{"compound": "GeSSe", "space_group": "Pm", "method": "rev-vdW-DF2", "volume per atom [Å^3/atom]": 21.4}
{"compound": "Sc4NiPd2Zn", "space_group": "R-3m", "method": "mBEEF", "volume per atom [Å^3/atom]": 17.7}
{"compound": "C54 TiGe2", "space_group": "Fddd", "observed": "volume = 15.97 Å³/atom (diffraction)", "method": "r2SCAN", "volume per atom [Å^3/atom]": 15.8}
{"compound": "Mo4Mn5CrNi2", "space_group": "C2/m", "method": "PBEsol", "volume per atom [Å^3/atom]": 12.0}
{"compound": "SrLiSb", "space_group": "P6_3/mmc", "observed": "SrLiSb (Pnma): volume = 27.29 Å³/atom (diffraction)", "method": "WC", "volume per atom [Å^3/atom]": 27.4}
{"compound": "C8H12S4", "space_group": "P-1", "system": "P = 1.5 GPa", "method": "rVV10", "volume per atom [Å^3/atom]": 9.9}
{"compound": "Sc2In3Ga2N7", "space_group": "I4mm", "method": "r2SCAN", "volume per atom [Å^3/atom]": 11.5}
{"compound": "NpBr3", "space_group": "P63/m", "observed": "volume = 29.73 Å³/atom (diffraction)", "method": "HSE06", "volume per atom [Å^3/atom]": 30.5}
{"compound": "Sc4PtNi2Ga", "space_group": "R-3m", "method": "PBEsol", "volume per atom [Å^3/atom]": 16.6}
{"compound": "Ti12CO3N2", "space_group": "Cmm2", "system": "at 5 GPa", "method": "PBEsol", "volume per atom [Å^3/atom]": 11.8}
{"compound": "W4Ir2PtAg", "space_group": "Pmm2", "system": "biaxially strained by -1% in the (001) plane", "method": "PBEsol", "volume per atom [Å^3/atom]": 14.8}
{"compound": "Sc8AlInBi2N4", "space_group": "Imm2", "system": "+3% biaxial strain in the (001) plane", "method": "PET-OMAD-S (machine-learned potential)", "volume per atom [Å^3/atom]": 17.4}
{"compound": "Cs2PdS2", "space_group": "Cmc2_1", "system": "biaxially strained by -2.4% in the (100) plane", "method": "r2SCAN", "volume per atom [Å^3/atom]": 29.2}
{"compound": "BaAgPTe4", "space_group": "I-4", "method": "HSE06", "volume per atom [Å^3/atom]": 40.3}
{"compound": "TiRuRhIn", "space_group": "F-43m", "method": "PET-OMat-S (machine-learned potential)", "volume per atom [Å^3/atom]": 15.7}
{"compound": "Co4Ga", "space_group": "I4/m", "system": "-1.2% biaxial strain in the (001) plane", "method": "MACE-MPA-0 (machine-learned potential)", "volume per atom [Å^3/atom]": 11.3}